DFT results

aragonite-type barium carbonate, temperature: 300 by Boltzmann equation in the hybrid HSE06 → direction-averaged lattice thermal conductivity κ_lat at 300 K from the HSE06 phonon BTE 2.05 W/m-K, min. principal κ_L (300 K, BTE, HSE06) 1.97 W/m-K, max/min LTC anisotropy at 300 K (DFT-HSE06 + BTE) 1.06, average phonon broadening relative to mode frequency at 300 K from the BTE with the HSE06 hybrid functional 5.36 %, ratio of coherences' conductivity κ_C to total lattice thermal conductivity at 300 K (Boltzmann equation, HSE06) 10.41 % [lab value: thermal conductivity = 2.3 W/(m K) (polycrystal, 99% dense, 308 K, steady state)]
Ti3Cu4Al2 (I4/mmm) by r2SCAN → compression modulus 138 GPa